First-principles data

GaAl$_7$N$_2$As$_6$ in Pm
functional: r²SCAN
mean atomic volume: 19.4 Å³ per atom

Mn$_2$CoSn in F$\bar{4}$3m, P = 15 GPa
functional: OFR2
remark: doubtful
mean atomic volume: 12.2 Å³ per atom

hexagonal PtSn
functional: PBEsol
mean atomic volume: 20.0 Å³ per atom
experiment: volume 19.78 Å³/atom (diffraction)

MnCo$_3$ in P6$_3$/mmc
functional: PBEsol
mean atomic volume: 10.0 Å³ per atom

LaSH in P$\bar{6}$m2
functional: WC
mean atomic volume: 17.7 Å³ per atom

LaYAl2O6 in Imm2
functional: LAK
mean atomic volume: 10.8 Å³ per atom

Na$_2$LiBi$_3$ZrS$_8$ in C2/m
functional: r²SCAN
mean atomic volume: 24.0 Å³ per atom

N-Nb2O5 in C2/m, -3.6% biaxial strain in the (001) plane
functional: r²SCAN+D3(BJ)-ATM
remark: doubtful: the cell isn't fully relaxed
mean atomic volume: 13.2 Å³ per atom
experiment: unstrained Nb2O5 (C2/c): volume 11.91 Å³/atom (diffraction)

MgAsP in Pna2$_1$
functional: PBEsol
mean atomic volume: 25.0 Å³ per atom

YAuZn4 in F-43m
functional: r²SCAN+rVV10
mean atomic volume: 16.8 Å³ per atom

chromium vanadate in C2/m
functional: SevenNet-l3i5 (machine-learned potential)
mean atomic volume: 12.1 Å³ per atom
experiment: CrVO4 (Cmcm): volume 11.38 Å³/atom (diffraction)

uranium trisilicide in Pm$\bar{3}$m, +1.5% equibiaxial strain in (001)
functional: LDA+SOC
mean atomic volume: 16.0 Å³ per atom
experiment: unstrained USi3 (Pm-3m): volume 16.44 Å³/atom (diffraction)

BaSrTiRuO$_6$ in F$\bar{4}$3m, uniaxial [111] strain of +4.5%
functional: r²SCAN
mean atomic volume: 12.7 Å³ per atom

TaTiAl$_{10}$ in R$\bar{3}$
functional: PBEsol
mean atomic volume: 16.0 Å³ per atom

Ta$_2$V$_3$W in R$\bar{3}$m
functional: LDA
mean atomic volume: 14.8 Å³ per atom

Lu$_2$AlNbO$_7$ in Cm, -0.8% equibiaxial strain in (001)
functional: PBEsol
mean atomic volume: 14.0 Å³ per atom